DFT results

orthorhombic IrCoHf2La [Cmcm, No. 63] by r2SCAN -> density 11.79 g/cm³, mean nearest-neighbour distance 2.685 Å, length of lattice vector a 6.320 Å, b 10.56 Å, c-axis lattice parameter 6.309 Å, avg. NN distance at the Hf site (4 neighbors) 2.641 Å
CaPb2Cl6 [C2/m] by TASK -> reciprocal of the direction-averaged inverse hole effective mass 2.815 m_e
orthorhombic In2Ba2O5 [Ima2, No. 46], under biaxial strain of +1% in the (001) plane by PBEsol -> mean atomic volume 17.0 A^3/atom [measured: unstrained In2Ba2O5 (Ima2): volume = 16.97 Å³/atom (diffraction)]
cubic InCuAgSc [F-43m, No. 216] by r2SCAN -> length of lattice vector a 6.566 Å, density 7.771 g/cm³, mean nearest-neighbour distance 2.843 Å